Simulation summary

intermetallic Ag<sub>3</sub>Cu<sub>3</sub>Sn<sub>2</sub> (Pm), (001)-plane biaxial strain: +2% by PBE+D3 → DOS within ~0.2 eV of E<sub>F</sub> 0.269 states/eV per atom
CNTaZr (P3m1), (0001)-plane biaxial strain: -1% by GGA-PBEsol → DOS within ~0.2 eV of E<sub>F</sub> 0.230 states/eV per atom, mean Fermi velocity ⟨v<sub>F</sub>⟩ 5.375 10⁵ m/s
Ce2YScO6 (P3m1), at 6 GPa by GGA-PBE → largest atomic spin magnetic moment 0.816 Bohr magnetons
Ni2InSn (Fm-3m) by vdW-DF-cx → calculated energy band gap 0.00 eV
B<sub>2</sub>In<sub>5</sub>N<sub>7</sub> (R3m) by GGA-PBEsol → ΔE<sub>f</sub> 0.11 eV atom⁻¹
gallium aluminum arsenide Ga<sub>3</sub>Al<sub>5</sub>As<sub>8</sub> (P3m1), (11-20)-plane biaxial strain: +1.2% by r²SCAN → conduction-band effective mass 0.13 mₑ
intermetallic MnFeCo<sub>2</sub>Ni<sub>4</sub> (Pmm2), [100] axis strained by +2%, remaining dimensions unchanged by r²SCAN → DOS within ~0.2 eV of E<sub>F</sub> 0.698 states/eV per atom, spin polarization ratio near the Fermi energy -58.89 %, largest atomic spin magnetic moment 3.519 Bohr magnetons
zinc-blende BP (F-43m) by GGA-PBE → total energy per atom referenced to the wurtzite (B4) structure -11.17 meV/atom
scandium zinc gold carbide ScZnAuC<sub>2</sub> (P-4m2) by GGA-PBE → DOS within ~0.2 eV of E<sub>F</sub> 0.654 states/eV per atom
intermetallic NbRuCoAl (P4mm) by GGA-PBEsol (remark: without LO-TO splitting) → highest phonon wavenumber at q = 0 (without LO–TO splitting) 381 1/cm
AsGe<sub>2</sub>O<sub>5</sub>Sc (P3m1) by SCAN → DOS within ~0.2 eV of E<sub>F</sub> 0.276 states/eV per atom
gallium aluminum nitride GaAlN<sub>2</sub> (P3m1), (0001)-plane biaxial strain: -1.5% by GGA-PBEsol → strain energy per atom 7.193 meV/atom, direction-averaged in-plane stress σ<sub>ip</sub> (positive for tension) -7.056 GPa
hexagonal MoP, (10-10)-plane biaxial strain: -2% by GGA-PBE → lowest optical phonon frequency at Γ (imaginary shown as negative) 410.1 1/cm
hexagonal CW (P-6m2), (0001) biaxial strain, ε<sub>∥</sub> = -3%, ε<sub>⊥</sub> = 0 by PBEsol+SOC → calculated energy band gap 0.00 eV; vs lab value: unstrained CW (P-6m2): band gap 0 eV (a metal, no gap)
Ge<sub>5</sub>N<sub>8</sub>Si (I-4), shear strain of +4.5% between the [100] and [001] directions by r²SCAN (remark: without LO-TO splitting) → highest phonon wavenumber at q = 0 (without LO–TO splitting) 897 1/cm
Y4P2S3 (P-6m2) by MACE-MPA-0 (machine-learned potential) → K<sub>0</sub> 70 GPa
copper zinc tungsten oxide CuZnW<sub>2</sub>O<sub>8</sub> (P2) by PET-OMAD-S (machine-learned potential) → lowest optical phonon frequency at Γ (imaginary shown as negative) 88.06 1/cm
platinum indium phosphide Pt<sub>5</sub>InP (P4/mmm) by GGA-PBE → lattice constant a 3.995 angstrom, c-axis length 7.077 angstrom, mass density 16.48 g/cm³, mean nearest-neighbour (NN) spacing 2.561 angstrom, shortest In–X distance (X in the first shell) 2.825 angstrom, longest In bond length in the first coordination shell 2.906 angstrom; vs lab value: a = 3.95, c = 6.981 Å (powder, Rietveld refinement)
Pb2ScNbO6 (P4/mmm) by r2SCAN+rVV10 (remark: doubtful) → harmonic average of the effective mass of holes over crystal directions 0.492 mₑ
L12 TiZn<sub>3</sub>, +1% [110] uniaxial strain by GGA-PBEsol → volume 14.3 A^3/atom; vs lab value: unstrained TiZn3 (Pm-3m): volume 15.20 Å³/atom (diffraction)
intermetallic GaAl<sub>2</sub> (P-3m1), -1.5% [0001] uniaxial strain by PET-OMAD-S (machine-learned potential) → strain energy per atom 0.772 meV/atom, uniaxial tensile stress (negative in compression) -1.028 GPa
CaNiOS (Pmmm) by SCAN → net magnetic moment μ 0.29 μB per atom
orthorhombic CdO<sub>3</sub>Sn by MACE-MPA-0 (machine-learned potential) → total energy with respect to the R3m structure -205.2 meV/atom
intermetallic FeCo<sub>2</sub>Ni<sub>4</sub>Zn (Pmm2) by MACE-MPA-0 (machine-learned potential) (remark: without LO-TO splitting) → highest phonon wavenumber at q = 0 (without LO–TO splitting) 259 1/cm